formula  symmetry  case  experimental value  method  remark  mean atomic volume [Å^3/atom]
Ti5In3  Cmmm, no. 65  -  -  PBEsol  -  18.0
ScAuLiAl  F-43m, no. 216  -  -  MACE-MPA-0 (machine-learned potential)  -  16.8
HfTi2Cr2N5  R3m, no. 160  (0001) biaxial strain, ε = +2.4%  -  PET-OMat-S (machine-learned potential)  -  10.1
In2Ga2Al3Sb7  R3m, no. 160  -  -  r2SCAN  -  30.9
CBr2Se4  Pna2_1, no. 33  -  volume = 26.82 Å³/atom (diffraction)  HSE06+D3  -  28.8
NbSe  Cmcm, no. 63  -  -  MACE-MPA-0 (machine-learned potential)  -  17.6
Ba2Ag2S2Se  C2/m  -  -  MACE-MPA-0+D3(BJ) (machine-learned potential)  -  28.1
Al3Mo13  Amm2  -  -  HSE06  -  15.3
KBa2O6I  R-3, no. 148  [11-20] axis strained uniaxially by -0.8%  -  PBEsol  -  16.1
LaSmRh4Si4  Cmmm, no. 65  -  -  PBEsol  -  16.8
Cu2GeP2  I-42d, no. 122  -  -  PBEsol  -  16.1
AsS  C2/c, no. 15  at 6 GPa  AsS (C2/c) at ambient pressure: volume = 25.38 Å³/atom (diffraction)  rev-vdW-DF2  -  20.0
Ta2Se8ICl  P1  -  -  rev-vdW-DF2  -  25.6
BaPbZn2O2S2  P3m1, no. 156  -  -  rev-vdW-DF2  -  20.4
CoNi2Sn3  P-3m1, no. 164  -  -  PET-OMat-S (machine-learned potential)  -  16.0
TiTa4Mo  F-43m, no. 216  -  -  PET-OMat-S (machine-learned potential)  -  18.6
ZrIrCo4  F-43m, no. 216  [001] axis strained uniaxially by +0.5%  -  r2SCAN  -  12.9
Ag2GaAsSe4  I-4, no. 82  -  -  HSE06  -  26.6
La3LuCo4Sn2  Amm2, no. 38  at 3 GPa  -  BEEF-vdW  doubtful  20.9
CdTe  P4_2/mnm, no. 136  -  CdTe (F-43m): volume = 34.01 Å³/atom (diffraction)  bond-order (force field)  -  36.5
Co2Ag3Ir3  Amm2, no. 38  -  -  PBEsol  -  14.1
K2PdS2  Cmc2_1, no. 36  -  -  r2SCAN  -  24.9
Co4RhVS8  R3m, no. 160  -  -  PET-OMat-S (machine-learned potential)  -  15.5
C10H12N2  Cc, no. 9  at 0.5 GPa  C10H12N2 (Cc) at ambient pressure: volume = 8.86 Å³/atom (100 K, diffraction)  rVV10  -  8.4
AlAsSSe3  P1  +0.8% uniaxial strain along [010]  -  HSE06  -  27.7
Ba4MgO5  I4/m, no. 87  -  -  r2SCAN  -  18.8
μ-Nb7Ni6  -  [1-100] axis strained uniaxially by -1%  -  PBEsol  -  14.0
In4Al2P5As  P3m1, no. 156  -  -  r2SCAN  -  24.3
Co8Pt3  C2/m, no. 12  -  -  PBEsol  -  11.8
Ru2Co2Ni3  Cmmm  -  -  r2SCAN  -  11.8
TiNb3P4  Pmm2  -  -  r2SCAN  -  15.3
Li5Si  P-62m, no. 189  -  -  LDA  -  14.9